DFT results

DFT-HSE06 predicts that Pt₃Ni (Pmmn, orthorhombic) has a calculated bandgap of 0.00 eV.
DFT-r2SCAN gives Au₆HfMg (C2/m, monoclinic) a calculated bandgap of 0.00 eV.
DFT-r2SCAN predicts that Cr₄CdCuSe₈ (F4̄3m, cubic) has a calculated bandgap of 0.00 eV.
r2SCAN+rVV10 predicts that C₁₃H₈BrNOS (P2₁, monoclinic) has a calculated bandgap of 2.48 eV.
DFT-HSE06 gives MnCd₂Cs₃Br₉ (P3̄m1, trigonal) a calculated bandgap of 2.07 eV.
DFT-HSE06 predicts that PuAuF₆ (P1̄, triclinic) has a calculated bandgap of 2.48 eV.
GW (G₀W₀@r2SCAN) gives SnSr₂O₄ (P4₂/ncm, tetragonal) a calculated bandgap of 5.22 eV. Experiment gives SnSr2O4 (Cmce) an optical gap of 4.6 eV (roughly, at an unstated temperature, by optical absorption).
DFT-r2SCAN predicts that SnSc₃K₃S₈ (R3̄m, rhombohedral) has a calculated bandgap of 0.94 eV.
DFT-HSE06 gives MoInF₆ (R3̄, rhombohedral) a calculated bandgap of 3.48 eV.
DFT-HSE06 gives SrIrO3 (P63/mmc) a calculated bandgap of 0.00 eV. In the lab, SrIrO3 (Pnma) shows a band gap of 0 eV (a metal, no gap).
DFT-r2SCAN gives Ga₁₂AuLa₄ (Im3̄m, cubic) a calculated bandgap of 0.00 eV.
r2SCAN+rVV10 gives SiSe₂ (I4/mcm, tetragonal) a calculated bandgap of 1.91 eV. In experiments on SiSe2 (phase not stated), the band gap is 2.4 eV.